Simulation summary

At the rev-vdW-DF2 level, MoAl in Cmmm, #65 shows a density of electronic states g(E) within roughly 0.2 eV on either side of the Fermi level of 0.456 states/eV per atom.
At the r2SCAN level, CuAl in Pm-3m, #221 shows a density of electronic states g(E) within roughly 0.2 eV on either side of the Fermi level of 0.290 states/eV per atom.
According to LAK, Y2AgGa in P4/mmm (at 3 GPa) has a density of electronic states g(E) within roughly 0.2 eV on either side of the Fermi level of 0.571 states/eV per atom and a Fermi-surface average of vF of 4.127 10⁵ m/s.
According to PBEsol, YbSi in Cmcm, #63 (under biaxial strain of +3% in the (100) plane) has a density of electronic states g(E) within roughly 0.2 eV on either side of the Fermi level of 1.951 states/eV per atom.
At the r2SCAN level, CoNi3GeSi3 in Pm (+1% biaxial strain in the (010) plane) shows a density of electronic states g(E) within roughly 0.2 eV on either side of the Fermi level of 0.277 states/eV per atom, a strain energy of 0.881 meV per atom and an average in-plane normal stress (+ tensile, − compressive) of 1.109 GPa.
At the PBE level, Na2MnCoAs2 in P-4m2 (remark: doubtful) shows a density of electronic states g(E) within roughly 0.2 eV on either side of the Fermi level of 0.642 states/eV per atom, a spin polarization around the Fermi energy of -2.70 % and a largest single-site spin moment (m_max) of 2.329 μB.
According to LDA, RuNi in P4/mmm (+4.5% shear strain between [001] and [100]) has a density of electronic states g(E) within roughly 0.2 eV on either side of the Fermi level of 1.356 states/eV per atom, a Fermi-surface average of vF of 3.746 10⁵ m/s, a strain energy of 15.22 meV per atom and a σ_shear of 9.302 GPa.
According to rev-vdW-DF2, SbBN2 in P-6m2 (on the lattice of AlBN2) has a density of electronic states g(E) within roughly 0.2 eV on either side of the Fermi level of 0.250 states/eV per atom.
At the RPBE level, TaW3 in P2/m, #10 shows a density of electronic states g(E) within roughly 0.2 eV on either side of the Fermi level of 0.351 states/eV per atom and a Fermi-surface average of vF of 7.442 10⁵ m/s.
According to PBE, a 2D sheet of TiZrVS6 has a density of electronic states g(E) within roughly 0.2 eV on either side of the Fermi level of 0.531 states/eV per atom, a spin polarization around the Fermi energy of 94.61 % and a largest single-site spin moment (m_max) of 0.967 μB.
According to PW91, PtCo2Ni in P3m1 (-0.8% uniaxial strain along [1-100]) has a density of electronic states g(E) within roughly 0.2 eV on either side of the Fermi level of 0.899 states/eV per atom, a Fermi-surface average of vF of 3.524 10⁵ m/s, a spin polarization around the Fermi energy of -62.27 %, a largest single-site spin moment (m_max) of 1.795 μB, a strain energy of 0.753 meV per atom and a stress along the uniaxial loading direction (positive for tension) of -2.483 GPa.
At the AM05 level, WMoN2 in Imm2 shows a density of electronic states g(E) within roughly 0.2 eV on either side of the Fermi level of 0.436 states/eV per atom.
At the rev-vdW-DF2 level, WNbS2Se2 in P-6m2, #187 (under biaxial strain of +2% in the (0001) plane) shows a density of electronic states g(E) within roughly 0.2 eV on either side of the Fermi level of 0.456 states/eV per atom.
At the PBE level, Nb4Hf3 in Fmm2, #42 (-1% [010] uniaxial strain) shows a density of electronic states g(E) within roughly 0.2 eV on either side of the Fermi level of 1.560 states/eV per atom, a strain energy of 0.998 meV per atom and a stress along the uniaxial loading direction (positive for tension) of -1.088 GPa.
At the PBEsol level, ordered Zr0.5Ti0.5Se2 in P2/m, #10 (under biaxial strain of -1.2% in the (100) plane) (remark: doubtful) shows a density of electronic states g(E) within roughly 0.2 eV on either side of the Fermi level of 0.190 states/eV per atom.
Measurements on PtCo (P4/mmm) find an ordered moment of 1.7 μB (for Co, on a powder). At the r2SCAN level, L10 PtCo in P4/mmm, #123 shows a density of electronic states g(E) within roughly 0.2 eV on either side of the Fermi level of 0.750 states/eV per atom, a Fermi-surface average of vF of 4.625 10⁵ m/s, a spin polarization around the Fermi energy of -65.54 % and a largest single-site spin moment (m_max) of 2.189 μB.
At the r2SCAN level, ordered Hf0.5Ti0.5C in R-3m, #166 shows a density of electronic states g(E) within roughly 0.2 eV on either side of the Fermi level of 0.126 states/eV per atom.
According to PBE, Nb2Hf2ZrN5 in R3m, #160 has a density of electronic states g(E) within roughly 0.2 eV on either side of the Fermi level of 0.365 states/eV per atom.
According to PBE, Co2Pd in P-3m1, #164 has a density of electronic states g(E) within roughly 0.2 eV on either side of the Fermi level of 0.811 states/eV per atom, a Fermi-surface average of vF of 3.951 10⁵ m/s, a spin polarization around the Fermi energy of -59.95 % and a largest single-site spin moment (m_max) of 1.808 μB.
According to LDA, ordered Hg0.5Zn0.5S in R-3m, #166 has a density of electronic states g(E) within roughly 0.2 eV on either side of the Fermi level of 0.309 states/eV per atom and a Fermi-surface average of vF of 4.778 10⁵ m/s.
At the PBEsol level, NiRu3Si4 in Pm, #6 shows a density of electronic states g(E) within roughly 0.2 eV on either side of the Fermi level of 0.423 states/eV per atom.
According to rev-vdW-DF2, CrS2 (chromium disulfide) in I-42d, #122 has a density of electronic states g(E) within roughly 0.2 eV on either side of the Fermi level of 0.473 states/eV per atom, a spin polarization around the Fermi energy of 78.30 %, a largest single-site spin moment (m_max) of 2.044 μB and a relative energy (octahedral 1T polymorph taken as zero) of 241.7 meV per atom.
At the PBEsol level, InVLi2O4 in P2/m, #10 shows a density of electronic states g(E) within roughly 0.2 eV on either side of the Fermi level of 0.422 states/eV per atom, a spin polarization around the Fermi energy of 100 % and a largest single-site spin moment (m_max) of 1.832 μB.
At the r2SCAN level, VWO4 in Cmmm, #65 shows a density of electronic states g(E) within roughly 0.2 eV on either side of the Fermi level of 0.284 states/eV per atom, a spin polarization around the Fermi energy of 74.56 % and a largest single-site spin moment (m_max) of 1.761 μB.
At the PBE+D4 level, TlCsBr3 in Pm-3m, #221 (+1.5% [110] uniaxial strain) shows a density of electronic states g(E) within roughly 0.2 eV on either side of the Fermi level of 0.233 states/eV per atom, a strain energy of 0.480 meV per atom and a stress along the uniaxial loading direction (positive for tension) of 0.261 GPa.
At the r2SCAN level, YP (yttrium phosphide) in Fm-3m, #225 shows a density of electronic states g(E) within roughly 0.2 eV on either side of the Fermi level of 0.081 states/eV per atom.
According to PBE, hcp Fe in P63/mmc has a density of electronic states g(E) within roughly 0.2 eV on either side of the Fermi level of 1.242 states/eV per atom.
Experimentally, Ti (P63/mmc) has a plasma energy of 2.52 eV (Drude fit by eye to infrared optical constants). According to PBE, Ti (titanium) in P6/mmm, #191 has a density of electronic states g(E) within roughly 0.2 eV on either side of the Fermi level of 0.992 states/eV per atom, a Fermi-surface average of vF of 2.200 10⁵ m/s, a polarization-averaged intraband plasma energy of 2.931 eV, a free-carrier plasma energy in the ab plane of 2.926 eV, an unscreened plasma frequency along c of 2.941 eV and an orientationally averaged ρλ figure of merit of 15.92 10⁻¹⁶ Ω m².
According to PBE, TaGa in Cmmm, #65 (+1.5% [010] uniaxial strain) has a density of electronic states g(E) within roughly 0.2 eV on either side of the Fermi level of 0.429 states/eV per atom, a Fermi-surface average of vF of 5.369 10⁵ m/s, a strain energy of 1.427 meV per atom and a stress along the uniaxial loading direction (positive for tension) of 2.246 GPa.
Measurements on V (Im-3m) at ambient pressure find a melting point of 1900 °C (high purity). At the PBEsol level, V (vanadium) in Im-3m, #229 (under 3 GPa) shows a density of electronic states g(E) within roughly 0.2 eV on either side of the Fermi level of 1.681 states/eV per atom, a Fermi-surface average of vF of 4.158 10⁵ m/s and a melting point of 2252 K.
According to LAK, Ga3Pd2La in P6/mmm, #191 (under biaxial strain of -1.2% in the (10-10) plane) has a density of electronic states g(E) within roughly 0.2 eV on either side of the Fermi level of 0.379 states/eV per atom.
According to rVV10, HgSiN2 in R3m, #160 (remark: doubtful) has a density of electronic states g(E) within roughly 0.2 eV on either side of the Fermi level of 0.082 states/eV per atom.